Simulation summary

* Ga5N4P (space group R3m): PET-MAD-S 1.6 (machine-learned potential) volume 12.8 Å³ per atom
* Rh3Cu2 (space group R-3m, rhombohedral): PET-OMAD-S (machine-learned potential) volume 12.8 Å³ per atom
* NpFe2Si2 (space group I4/mmm, tetragonal), +3% biaxial strain in the (001) plane: LDA theoretical band gap 0.00 eV
* SnTe2 (space group R-3m, rhombohedral): rev-vdW-DF2 (remark: doubtful: it relaxed to a cell whose proportions differ from the given one's by over 8%) volume 31.4 Å³ per atom
* wurtzstannite Cu2ZnSiSe4, at 0.5 GPa: PBEsol volume 20.7 Å³ per atom
* Zr2TiNbSi4 (space group Pm, monoclinic): PBEsol density of states within about 0.2 eV of the Fermi level 0.436 states/eV per atom
* Al8P5As3 (space group Amm2, orthorhombic), on the lattice of Al8P5Sb3: HSE06 theoretical smallest direct gap 2.271 eV, hole mass (harmonic mean over directions) 0.293 m_e, shear modulus (Hill average) 45.95 GPa, Young's modulus (Hill average) 108.3 GPa, Poisson's ratio (Hill average) 0.179, longitudinal speed of sound in a polycrystal 6.683 km/s
* magnetite (Fe3O4), +1.5% shear strain between [110] and [001]: PBEsol net magnetic moment 0.57 μB per atom [experiment: unstrained Fe3O4 (Fd-3m): saturation moment per atom = 0.586 μB (approximate)]
* Ge4Se3Te (space group Pm, monoclinic), -1.6% uniaxial strain along [010]: rSCAN hole mass (harmonic mean over directions) 0.402 m_e
* Ca2TeF2 (space group P-3m1, trigonal), -1.5% biaxial strain in the (11-20) plane, other dimensions held: HSE06 mean electron effective mass 0.54 electron masses
* TiMnO3-II, -2.4% biaxial strain in the (0001) plane: MACE-MPA-0 (machine-learned potential) volume 11.2 Å³ per atom [experiment: unstrained TiMnO3 (R-3): volume = 10.89 Å³/atom (diffraction)]
* PbZn7O8 (space group P3m1, trigonal), +4.5% biaxial strain in the (0001) plane, other dimensions held: HSE06 theoretical smallest direct gap 3.116 eV
* TaW7 (space group I4/mmm): HSE06 elastic constant C33 560.6 GPa, elastic constant C44 141.0 GPa, Poisson's ratio (Hill average) 0.287, longitudinal speed of sound in a polycrystal 5.255 km/s, transverse speed of sound in a polycrystal 2.874 km/s, elastic Debye temperature 378.4 K
* WCo4NiSi9 (space group R3m, rhombohedral), -1.2% uniaxial strain along [1-100]: HSE06 theoretical band gap 0.00 eV
* Ti3MnPt12 (space group Im-3m, cubic): PBEsol lowest optical phonon at the zone centre (negative if imaginary) 76.85 cm⁻¹
* RaSrCaFeS6 (space group F-43m, cubic): HSE06 density of states within about 0.2 eV of the Fermi level 0.286 states/eV per atom, spin polarisation near the Fermi level -47.09 %, largest spin moment on one atom 3.106 μB
* NaAlTiSe4 (space group I-4, tetragonal): PBEsol extinction coefficient at 193 nm 1.504
* BaPdAgGa (space group R3m, rhombohedral): PBEsol density of states within about 0.2 eV of the Fermi level 0.580 states/eV per atom, mean Fermi velocity 5.205 10⁵ m/s, shear modulus (Hill average) 19.87 GPa, Young's modulus (Hill average) 53.09 GPa, elastic constant C11 101.6 GPa, elastic constant C12 50.66 GPa
* LuTaO4 (space group Cmc21, orthorhombic): HSE06 theoretical smallest direct gap 5.349 eV
* Cu2ZnSi2 (space group C2/m), -2% biaxial strain in the (001) plane: HSE06 (remark: doubtful) energy relative to the unstrained cell 6.618 meV/atom
* Sr2CrTaO6 (space group P4/mcc, tetragonal): HSE06 (remark: not the ground state) onset of strong absorption (10 per μm) 4.758 eV, reflectance at 589 nm 12.92 %, refractive index at 589 nm 2.122, extinction coefficient at 589 nm 0.000, refractive index at 193 nm 2.494, extinction coefficient at 193 nm 0.652
* Tl2ZnF4 (space group I4/mmm, tetragonal), +2% biaxial strain in the (001) plane, other dimensions held: HSE06+BSE median energy of the optical transitions 6.620 eV
* V5Mo3 (space group P4/mmm): PBEsol volume 13.8 Å³ per atom
* C14H8Se2 (space group Pbca, orthorhombic), at 2 GPa: rVV10 mean electron effective mass 1.68 electron masses